First-principles data

| Crystal | Space group | Case | Functional | Result | measured |
|---|---|---|---|---|---|
| warwickite Fe2BO4 | Pnma | - | PBE+U | maximum site-projected spin moment 4.300 μB | - |
| Na2CaFeF7 | Ima2 | - | DFT-r2SCAN | maximum site-projected spin moment 4.300 μB | - |
| VZnO3 | Cmcm, No. 63 | - | DFT-PBEsol | maximum site-projected spin moment 0.994 μB | - |
| murashkoite (iron monophosphide) | - | [010], [001] shear strain component = +2.25% | DFT-PBEsol | maximum site-projected spin moment 0.592 μB; total energy per atom referenced to zero strain 2.874 meV/atom; shearing stress (τ) 3.679 GPa | unstrained FeP (MnP type, Pnma): ordered moment = 0.41 μB (for Fe, double-helix order) |
| SnMn3 | P63/mmc, No. 194 | FM ordering | DFT-PBEsol | maximum site-projected spin moment 1.661 μB | SnMn3 (P63/mmc): ordered moment = 3 μB (for Mn, by neutron diffraction) |
| FeKAs3O9 | R3, No. 146 | - | PBE+U | maximum site-projected spin moment 3.760 μB | - |
| RhNiMg3O6 | R-3c, No. 167 | - | PBE+U | maximum site-projected spin moment 1.750 μB | - |
| CrTlO2F2 | P21/m, No. 11 | - | PBE+U | maximum site-projected spin moment 1.280 μB | - |
| MgMnSeTe | Pm | -1% uniaxial strain along [001] | DFT-PBE | maximum site-projected spin moment 4.611 μB | - |
| Mg3MnO4 | C2/m | +1.5% uniaxial strain along [001], other dimensions held | DFT-PBEsol | maximum site-projected spin moment 4.055 μB; total energy per atom referenced to zero strain 2.048 meV/atom; uniaxial stress σ (positive in tension) 4.439 GPa | - |
| VPdAgF6 | P31c, No. 159 | - | DFT-r2SCAN | maximum site-projected spin moment 1.690 μB | - |
| VNaO2S | P4/mmm, No. 123 | lattice fixed to that of NaTaO2S | WC | maximum site-projected spin moment 0.000 μB | - |
| MnHgTe2 | P-4m2, No. 115 | ε_biax = +0.75% in the (001) plane | DFT (LDA) | maximum site-projected spin moment 3.923 μB; total energy per atom referenced to zero strain 0.362 meV/atom; ⟨σ∥⟩ (tension positive) 0.300 GPa | - |
| FeSc2O3S | P-6m2, No. 187 | - | DFT-PBEsol | maximum site-projected spin moment 3.110 μB | - |
| AlB2-type erbium disilicide | - | - | DFT-r2SCAN | maximum site-projected spin moment 2.727 μB | - |
| CoCl2 | - | sheet, +3.6% biaxial strain in its plane | RPBE | maximum site-projected spin moment 2.504 μB; total energy per atom referenced to zero strain 13.23 meV/atom; mean in-plane 2D stress (positive = tensile) 1.521 N/m | - |
| MnCdS2 | Cm, No. 8 | - | DFT-PBEsol | maximum site-projected spin moment 4.061 μB | - |
| AuNiCs2F6 | Fm-3m, No. 225 | - | DFT-PBEsol | maximum site-projected spin moment 1.072 μB | - |
| NiMnCl2Br2 | C2/m, No. 12 | - | rVV10 | maximum site-projected spin moment 4.327 μB | - |
| ordered MnSe0.5Te0.5 | - | ultrathin sheet | HSEsol | maximum site-projected spin moment 2.746 μB | - |
| V6Li5O12 | P-1, No. 2 | - | DFT-r2SCAN | maximum site-projected spin moment 1.810 μB | - |
| manganese(II) chloride | R-3m, No. 166 | lattice fixed to that of NiCl2 | LDA (VWN) | maximum site-projected spin moment 4.394 μB | - |
| BiMnS2Cl | C2/m, No. 12 | ε_biax = +2% in the (001) plane | SCAN | maximum site-projected spin moment 4.484 μB | - |
| CrMnKF6 | Imma, No. 74 | - | DFT-r2SCAN | maximum site-projected spin moment 4.600 μB | - |